Within r2SCAN, Sc3InN4 in Pm-3m, no. 221 is found to have a volume per atom of 12 Å³/atom. Within PBE+D3(BJ), CdGa2As2 in Cmmm, no. 65 (at 6 GPa) is found to have a volume per atom of 19 Å³/atom. Within MACE-MPA-0 (machine-learned potential), hexagonal Mo5Si3 (-1% strain applied along the [0001] axis) is found to have a volume per atom of 14 Å³/atom. When unstrained Mo5Si3 (I4/mcm) is measured, the volume is 14.17 Å³/atom (diffraction). HfZrSe4 in C2/m, no. 12 (+1.5% (100) biaxial strain) was studied in r²SCAN+rVV10, where its volume per atom equals 26 Å³/atom.